1. Rb3BiSe4 in I-43m, #217: PET-OMAD-S (machine-learned potential) formation energy -0.74 eV per atom
2. Ti7MnGe4 in C2/m, #12: DFT-PBEsol (remark: without LO-TO splitting) highest zone-center phonon 364 cm⁻¹
3. Hf2SnS4Te2 in Cm: rVV10 bulk modulus 23 GPa
4. Hf2In2N in R-3m, at 12 GPa: HSE12 calculated band gap 0.00 eV
5. Tl2VF6 in Fm-3m, #225, -0.8% [111] uniaxial strain: DFT (r2SCAN) magnetic moment 0.11 μB per atom
6. TiIrP in F-43m, at 2 GPa: PBEsol+DMFT largest lasting moment of a d shell in the paramagnet 0.000 μB, largest instantaneous moment of a d shell 1.538 μB
7. In4SbAs5 in Imm2, #44: DFT (r2SCAN) formation energy -0.19 eV per atom
8. CdHgTe2 in I-42d: DFT (r2SCAN) (remark: doubtful: two programs disagree under PBEsol) mean linear thermal expansion coefficient at 300 K 5.804 10⁻⁶/K
9. Ca2Ga3Ge in Cm, #8: DFT-PBEsol volume 20.7 Å³ per atom
10. La2CoNiS6 in R-3, #148: optB88-vdW+SOC calculated band gap 0.00 eV
11. In2Al3N5 in R3m, #160, +1% equibiaxial strain in (0001): DFT (r2SCAN) (remark: without LO-TO splitting) highest zone-center phonon 838 cm⁻¹
12. MgSiO3 in P21/m, #11: HSE06+D3 density 2.969 g/cm³, mean distance to the nearest neighbour 1.688 Å, lattice constant a 5.367 Å, lattice constant b 2.858 Å, lattice constant c 7.370 Å, β of the conventional cell 96.57 °; vs experimental value: MgSiO3 (enstatite, Pbca): density 3.19 g/cm³ (initial density before shock)
13. LaInO3 in P63/mmc, #194, under biaxial strain of +2.4% in the (0001) plane, other dimensions fixed: M06 calculated band gap 3.77 eV
14. PdPt5Ag2 in Immm, #71, -0.8% [001] uniaxial strain: DFT (LDA) density of states within about 0.2 eV of the Fermi level 0.989 states/eV per atom
15. MgSc2Al in Fm-3m, #225: PET-OMAD-S (machine-learned potential) longitudinal speed of sound in a polycrystal 6.205 km/s, transverse speed of sound in a polycrystal 3.611 km/s, elastic Debye temperature 437.3 K
16. monoclinic wolframite-type CuWO4, +1% equibiaxial strain in (010): hybrid DFT (HSE06) (remark: not the ground state; doubtful: two programs disagree under PBEsol) lattice constant a 4.780 Å, lattice constant b 5.464 Å, lattice constant c 5.137 Å, mean distance to the nearest neighbour 1.855 Å, shortest distance from W to its first shell of neighbours 1.764 Å, longest distance from W to its first shell of neighbours 2.132 Å
17. Au, +2% [110] uniaxial strain: hybrid DFT (HSE06) density of states within about 0.2 eV of the Fermi level 0.236 states/eV per atom, mean Fermi velocity 16.27 10⁵ m/s
18. Ti2PtPdGa2 in P-6m2, #187: SCAN formation energy -0.89 eV per atom
19. NaMgP in P4/nmm, #129: PET-OMat-S (machine-learned potential) formation energy -0.63 eV per atom
20. Ta2RhAl3 in P63/mmc, #194: DFT-PBEsol phonon-limited resistivity at 300 K 44.7 μΩ cm
21. SnCl2 in C2/m, -1.2% biaxial strain in the (100) plane: DD-RSH-CAM calculated smallest direct gap 3.745 eV; vs experimental value: unstrained SnCl2 (Pnma): band gap 3.9 eV
22. Sr2MgZn in P4/mmm: hybrid DFT (HSE06) bulk modulus 21 GPa
23. BN in P-6m2, #187, 3 GPa: rev-vdW-DF2 volume 8.3 Å³ per atom; vs experimental value: BN (F-43m) at ambient pressure: volume 5.91 Å³/atom (diffraction)
24. Ga3NO3 in R-3m, #166, in the Al3NO3 lattice: DFT (r2SCAN) mean distance to the nearest neighbour 1.840 Å, mean distance from the Ga site to its first shell of neighbours 1.914 Å
25. Cs2SbOCl5 in I4mm, #107: DFT (LDA) (remark: doubtful: it includes the strain energy of another functional's geometry) formation energy -1.54 eV per atom
26. Mg3Zn2O5 in C2/m, +1.5% biaxial strain in the (010) plane, other dimensions held: r2SCAN+D3(BJ) calculated smallest direct gap 3.492 eV
27. GeAsSe in Pnna, #52, under biaxial strain of +3% in the (001) plane, other dimensions fixed: HSE06+D3(BJ) calculated band gap 2.05 eV
28. CaHf2Ir2 in I4/mmm: HISS (remark: without LO-TO splitting) highest zone-center phonon 210 cm⁻¹
29. GaAlNSb in Cc: DFT (r2SCAN) volume 18.0 Å³ per atom
30. BaSrLaRuO6 in R3, #146, +3% strain along [11-20], no Poisson relaxation: hybrid DFT (HSE06) (remark: not the ground state) mean distance to the nearest neighbour 2.136 Å, shortest distance from Ru to its first shell of neighbours 1.951 Å, longest distance from Ru to its first shell of neighbours 1.973 Å
31. SrRhGe2Si in I4mm, #107: r2SCAN+rVV10 formation energy -0.61 eV per atom
32. ScInF4 in C2/c, #15: PET-MAD-S 1.6 (machine-learned potential) bulk modulus 25 GPa